Simulation summary

compound; symmetry; case; theory; remark; result; expt.
AgCuI2; P3m1; -; r2SCAN meta-GGA; -; ΔHf -0.4 eV per atom; -
hexagonal SiGeO4; P6_3mc; -; rigid-ion Morse (force field); doubtful: the cell and its end members may not have kept one structure; excess enthalpy over a mechanical mixture of P63/mmc SiO2 and P63/mmc GeO2 6.316 meV atom⁻¹; -
TaWMo; -; thin (010)-oriented layer, ~14 Å thick, indexed on the ordered crystal's axes; DFT (PBE); -; calculated Eg 0.0 eV; -
orthorhombic TiNiSi; Pnma; -; DFT (PBE); -; atomic volume 13 A^3/atom; volume 13.19 Å³/atom (diffraction)
Zn4SnSiGe2N8; P1; -; DFT (PBEsol); -; calculated Eg 1.7 eV; -
orthorhombic Cu8SbAs3; Amm2; P_{As} (site 1 of 2), 1 out of 6; DFT (PBE); -; density of states within about 0.4 eV of the Fermi energy 0.322 states/eV per atom; -
In4Se3S; C2/m; sheet, 1 layer; MACE-MPA-0+D3(BJ) (machine-learned potential); -; cleaving energy 0.3 J/m2; -
tetragonal BaPbO3; I4/mcm; -; DFT-LDA; doubtful: it includes the strain energy of another functional's geometry; ΔHf -2.0 eV per atom; -
InGaSeTe; -; Se_{Te}⁰ in a sheet, 36 atoms per supercell; HSE06@PBE; doubtful; EA 4.0 eV; -
Ti2WSi6; C222; Mg substituting for Ti, 1 in 8; DFT (PBEsol); -; "cell length a 4.674 angstrom; b 8.101 angstrom; lattice parameter c 6.515 angstrom; ⟨dNN⟩ (dopant site, 10-fold coordination) 2.702 angstrom; relative change in volume per atom 0.869 %"; -
tetragonal Ba4TiFeTa2O12; I4/mmm; -; r2SCAN meta-GGA; -; magnetic moment 0.2 Bohr magnetons per atom; -
monoclinic Hf2MoWO10; Cm; -; r2SCAN+rVV10; -; directionally averaged hole effective mass (harmonic mean) 1.944 mₑ; -
monoclinic TaNbO5; Cm; (010) face, 5.8 Å thick film; PBE0@PBE; -; ionization energy 7.8 eV; -
orthorhombic WMoS3Te; Pmn2_1; -; GLLB-SC; -; directionally averaged hole effective mass (harmonic mean) 0.855 mₑ; -
hexagonal InS; P6_3/mmc; two-dimensional crystal, 2L; PBE0@PBE; -; ionization energy 6.9 eV; -
WSe2; -; Sb_{Se} in a sheet, biaxially strained in plane by +1%, doped at 1 in 24; DFT (PBE); -; "cell length a 3.355 angstrom; geometric thickness (center to center of the outermost atoms) 3.684 angstrom; ⟨dNN⟩ (dopant site, 3-fold coordination) 2.785 angstrom; relative change in area per atom 0.000 %"; -
tetragonal MgPb3O4; I4mm; -; rev-vdW-DF2; doubtful: the cell and its end members may not have kept one structure; excess enthalpy over a mechanical mixture of P4/nmm PbO and P4/nmm MgO 34.23 meV atom⁻¹; -
Bi2Sb2SeTe5; Pm; -; r2SCAN+D3(BJ); -; ΔHf -0.2 eV per atom; -
monoclinic HfO2; P21/c; (010) surface, 5.2 Å film; SCAN; -; ionization energy 4.1 eV; -
tetragonal CGeSi14; P-42m; As_{Si} (site 4 of 5), 1 out of 28; SevenNet-l3i5 (machine-learned potential); -; substitution energy 0.3 eV; -
monoclinic Sb2AsS2; C2/m; (110) face, 11.0 Å thick film; r2SCAN meta-GGA; -; EA 4.7 eV; -
rhombohedral BAlNP; R3m; (11-20) face, 9.5 Å thick film; DFT (PBEsol); -; EA 4.1 eV; -
monoclinic NbV3O8; C2/m; Ta_{Nb}, 1 out of 4; r2SCAN meta-GGA; -; "density of states within about 0.4 eV of the Fermi energy 0.387 states/eV per atom; spin polarization near EF 99.82 %; net magnetic moment of the simulation cell (spin only) 16 μ_B; maximum spin magnetic moment on a single atom 1.115 μ_B"; -
rhombohedral Li2TaNbO6; R3; V_{Ta}⁰, 40-atom supercell, elemental reference states; DFT-LDA; doubtful: it includes the strain energy of another functional's geometry; E_f 18.8 eV; -
orthorhombic ZrTiSn2; Pmn2_1; -; DFT (PBEsol); -; atomic volume 21 A^3/atom; -
tetragonal YTiSi; P4/nmm; vanadium-on-titanium substitution, doped with 25% vanadium; DFT (PBEsol); -; "cell length a 3.959 angstrom; lattice parameter c 7.491 angstrom; ⟨dNN⟩ (dopant site, 8-fold coordination) 2.710 angstrom; relative change in volume per atom -1.900 %"; -
trigonal InGa5P5Sb; P3m1; Sb_{i}⁰, 36 atoms per supercell; MS2; -; calculated HOMO-LUMO gap 0.000 eV; -
trigonal Sr3In6PbAs5; P31m; closely spaced impurity pair; DFT-LDA; doubtful: it includes the strain energy of another functional's geometry; defect–defect interaction energy (negative if attractive) -0.119 eV; -
AlNO4; P21; (100) surface, 3.9 Å film; DFT (PBEsol); -; EA 2.8 eV; -
orthorhombic PdAuSn8; C222; (010) face, 17.4 Å thick film; DFT-LDA; doubtful: it includes the strain energy of another functional's geometry; surface energy per unit area 0.5 J/m2; -
ε-FeSi-type NiSi; -; (001) face, 11.2 Å thick film; r2SCAN meta-GGA; -; "avg. NN distance rNN 2.309 angstrom; slab thickness d between the centres of the outermost atoms 9.860 angstrom; separation of the closest pair of atoms 2.250 angstrom"; -
monoclinic ZrSnN2Cl2; C2/m; two-dimensional crystal, 2L; DFT (PBE); -; EA 5.7 eV; -